First-principles data

With rev-vdW-DF2, we obtain for ZrS₂I₂ (No. 2) ((001) plane strained biaxially by +0.5%) a cell volume per atom of 30.6 Å³ per atom.

With PBEsol, we obtain for Ti₂FeSi₂ (No. 12) ((001) plane strained biaxially by -1%) a cell volume per atom of 13.5 Å³ per atom.

With r2SCAN, we obtain for La₂MgC₂ (No. 139) a density of electronic states g(E) within roughly 0.2 eV on either side of the Fermi level of 0.623 states/eV per atom.

With r2SCAN, we obtain for magnesium indium oxide (MgIn₂O₄) (No. 64) a cell volume per atom of 12.2 Å³ per atom.

Calculations on MgHg5S3Te3 (P3m1) with r2SCAN yield an elastic tensor component C44 of 10.05 GPa, a Voigt-Reuss-Hill Poisson ratio ν_VRH of 0.380, a speed of sound (longitudinal, polycrystalline) of 3.010 km s⁻¹, a transverse acoustic velocity v_T in polycrystalline form of 1.323 km s⁻¹ and a Debye temperature from elastic constants of 142.6 K.

Calculations on AlKSTe (No. 24) with vdW-DF3-opt2 (remark: doubtful: it includes the strain energy of another functional's geometry) yield a ΔH_f of -1.05 eV/atom.

With r2SCAN, we obtain for AgCo₄Ti₃ (No. 166) an elastic tensor component C33 of 285.2 GPa, an elastic tensor component C44 of 45.52 GPa, a Voigt-Reuss-Hill Poisson ratio ν_VRH of 0.375, a speed of sound (longitudinal, polycrystalline) of 5.759 km s⁻¹, a transverse acoustic velocity v_T in polycrystalline form of 2.578 km s⁻¹ and a Debye temperature from elastic constants of 369.8 K.

With r2SCAN, we obtain for Ti2TaNbCo4Al4 (Cm) (-3% biaxial strain in the (001) plane) a cell length a of 5.682 Å, a b-axis lattice constant of 8.252 Å, a c-axis length of 7.016 Å, a density ρ of 7.351 g cm⁻³, an average nearest-neighbour interatomic distance of 2.471 Å and a d_min(Ta–first shell) of 2.633 Å.

With PBEsol, we obtain for CoVGe (No. 62) ((001) plane strained biaxially by -2.4%) (remark: doubtful: the average over energy may be far from the value at the Fermi level itself, and can even change the other way) a density of electronic states g(E) within roughly 0.4 eV on either side of the Fermi level of 0.910 states/eV per atom.

Calculations on SrZrSe3 (Pnma) with HSE03 yield a calculated direct gap E_g,dir of 0.697 eV.

With HSE06, we obtain for WTe2 (P63mc) (on the lattice of PtTe2) a calculated band gap E_g of 0.00 eV. In experiments on WTe2 (1T' monolayer, Pmn21), the band gap is 0.06 eV (monolayer, film, doped, ARPES).

Calculations on BiCuLi₂S₄ (No. 7) with r2SCAN yield a cell volume per atom of 21.8 Å³ per atom.